r²SCAN+rVV10 gives Ca-Zr codoped zincblende Al0.75Sc0.25N with 4.17% and 4.17% of the cations replaced, respectively (σ = 0, single SQS configuration, Al32Sc12Zr2Ca2N48) (remark: not checked against measurements) a lattice constant a of 4.550 Å.
DFT (PBEsol) predicts that Y,Sc-codoped polar orthorhombic (Pca2_1) ZrO2 with Y on 3.12% and Sc on 3.12% of the cation sites and compensating vacancies on 1.56% of the O sites (σ = 0, single SQS configuration, Zr30YScO63) (remark: not checked against measurements) has a lattice constant a of 5.256 Å, a lattice constant b of 5.060 Å and a c-axis lattice constant of 5.091 Å.
r2SCAN meta-GGA gives CsCl-type TlY an a of 3.782 Å. Experimentally, it has a = 3.751 Å (CsCl type, 298 K).
r2SCAN meta-GGA gives Zn-substituted wurtzite BeO (41.7% cation-site substitution) (σ = 0, single SQS configuration, Be28Zn20O48) (remark: not checked against measurements) a lattice constant a of 2.920 Å and a c-axis lattice constant of 4.728 Å.
r²SCAN+rVV10 gives layered hexagonal AlN alloyed with Ga (33.3% of the cation sublattice), flat layers imposed (σ = 0, single SQS configuration, Al32Ga16N48) a lattice constant a of 3.294 Å and a c-axis lattice constant of 4.316 Å.
r2SCAN meta-GGA predicts that CaIn (Pm-3m) (remark: the lattice has imaginary phonons at 295 K in one or more functionals) has an a of 3.840 Å. In the lab, it shows a = 3.856 Å (CsCl type).
DFT-LDA gives layered hexagonal AlN co-doped with 16.7 cat% Ca and 8.33 cat% Ta, held flat (σ = 0, single SQS configuration, Al36Ca8Ta4N48) (remark: not checked against measurements) a lattice constant a of 3.419 Å and a c-axis lattice constant of 4.256 Å.
r²SCAN+rVV10 predicts that Sc-substituted wurtzite GaN (25% cation-site substitution) ((0001) film, biaxial strain ε = -3%, one quasi-random cation arrangement in a Ga36Sc12N48 cell) (remark: not checked against measurements) has a lattice constant a of 3.169 Å and a c-axis lattice constant of 5.326 Å.
r²SCAN+rVV10 predicts that Hf0.5Zr0.5O2:Gd (Pca2₁, 6.25% cation-site substitution, 1.56% of O sites vacant for charge balance) ((111) film, biaxial strain ε = +1%, one quasi-random cation arrangement in a Hf15Zr15Gd2O63 cell) (remark: not checked against measurements) has a lattice constant a of 5.286 Å, a lattice constant b of 5.081 Å and a c-axis lattice constant of 5.114 Å.
r2SCAN meta-GGA gives wurtzite AlN with Ca on 12.5% of the cation sites and Sn on 12.5% of the cation sites (stress-free, one quasi-random Al36Ca6Sn6N48 cell) (remark: not checked against measurements) a lattice constant a of 3.242 Å and a c-axis lattice constant of 5.156 Å.
r2SCAN meta-GGA gives NiSi (Pnma, No. 62) (MnP-type, b < a < c) an a of 5.110 Å, a lattice parameter b of 3.347 Å and a c lattice constant of 5.561 Å. When it is measured, a = 5.178, b = 3.331 Å (orthorhombic Pnma, Pnma setting, powder XRD, on the paper's own axes).
r2SCAN meta-GGA predicts that cubic rocksalt (B1) Al0.75Sc0.25N with 12.5% indium substitution on the cation sublattice (σ = 0, single SQS configuration, Al30Sc12In6N48) (remark: not checked against measurements) has a lattice constant a of 4.264 Å.
DFT (PBEsol) predicts that rutile TiO2 with 1 Sc for Ti and 1 interstitial Li in 8 formula units (lowest arrangement found, stress-free, space group P1, the ideal rutile cell's axes a ≤ b) (remark: not checked against measurements) has an a of 4.618 Å, a lattice parameter b of 4.752 Å, a c lattice parameter of 2.953 Å, a formula unit volume Vfu of 32.39 Å³ and a maximum absolute deviation of the lattice angles α, β, γ from 90° of 1.6 °.
DFT (PBEsol) gives La-substituted wurtzite Ga0.75Sc0.25N (16.7% cation-site substitution) (σ = 0, single SQS configuration, Ga28Sc12La8N48) (remark: not checked against measurements) a lattice constant a of 3.411 Å and a c-axis lattice constant of 5.306 Å.
HSE06 hybrid DFT gives Hf0.5Zr0.5O2:Er (Pca2₁, 12.5% cation-site substitution, 3.12% of O sites vacant for charge balance) (σ = 0, single SQS configuration, Hf14Zr14Er4O62) (remark: not checked against measurements) a lattice constant a of 5.262 Å, a lattice constant b of 5.083 Å and a c-axis lattice constant of 5.130 Å.
DFT (PBEsol) gives anatase TiO2 with 1 Sr for Ti and 1 O vacancy in 16 formula units (lowest arrangement found, stress-free, space group Pm, the ideal anatase cell's axes a ≤ b) (remark: not checked against measurements) an a of 3.754 Å, a lattice parameter b of 3.785 Å, a c lattice parameter of 10.026 Å, a formula unit volume Vfu of 35.61 Å³ and a maximum absolute deviation of the lattice angles α, β, γ from 90° of 0.3 °.
r²SCAN+rVV10 gives HfO2:Pr (Pca2₁, 12.5% cation-site substitution, 3.12% of O sites vacant for charge balance) (σ = 0, single SQS configuration, Hf28Pr4O62) (remark: not checked against measurements; the polar phase is strongly distorted) a lattice constant a of 5.234 Å, a lattice constant b of 5.095 Å and a c-axis lattice constant of 5.147 Å.
DFT (PBEsol) predicts that Zr-doped Sr3Ti2O7 (Ruddlesden-Popper phase, 2 Ti replaced per 2 formula units) (lowest arrangement found, stress-free, space group P21, the ideal Ruddlesden-Popper cell's axes a ≤ b) (remark: not checked against measurements) has an a of 4.007 Å, a lattice parameter b of 4.007 Å, a c lattice parameter of 20.417 Å, a formula unit volume Vfu of 163.87 Å³, an average cation–anion–cation bond angle between linked octahedra of 167.0 ° and a maximum absolute deviation of the lattice angles α, β, γ from 90° of 0.6 °.
DFT-LDA gives Hf0.5Zr0.5O2:Sc (Pca2₁, 6.25% cation-site substitution, 1.56% of O sites vacant for charge balance) ((001) film, biaxial strain ε = -3%, one quasi-random cation arrangement in a Hf15Zr15Sc2O63 cell) (remark: not checked against measurements) a lattice constant a of 5.031 Å, a lattice constant b of 4.846 Å and a c-axis lattice constant of 5.136 Å.
RPBE gives CaCu5-type Cu5La an a of 5.2605 Å and a c lattice constant of 4.1639 Å. Measurements on Cu5La (P6/mmm) find a = 5.17, c = 4.12 Å (Zn5Ca type).
DFT-LDA gives polar orthorhombic (Pca21) Hf0.5Zr0.5O2 with Y on 6.25% of the cation sites and compensating vacancies on 1.56% of the O sites (stress-free, one quasi-random Hf15Zr15Y2O63 cell) a lattice constant a of 5.207 Å, a lattice constant b of 5.012 Å and a c-axis lattice constant of 5.042 Å.
r2SCAN meta-GGA gives polar o-HfO2 co-doped with cation-site Gd (3.12%) and anion-site F (1.56%) (σ = 0, single SQS configuration, Hf31GdO63F) (remark: not checked against measurements) a lattice constant a of 5.258 Å, a lattice constant b of 5.044 Å and a c-axis lattice constant of 5.075 Å.
DFT-LDA gives Ga-substituted wurtzite Al0.67Sc0.33N (16.7% cation-site substitution) ((0001) film, biaxial strain ε = 0%, one quasi-random cation arrangement in an Al24Sc16Ga8N48 cell) (remark: not checked against measurements) a lattice constant a of 3.249 Å and a c-axis lattice constant of 4.984 Å.
r2SCAN meta-GGA predicts that Chevrel-phase Mo3Te4 has an a-axis length of the hexagonal cell of 10.368 Å and a c-axis length of the hexagonal unit cell of 11.911 Å.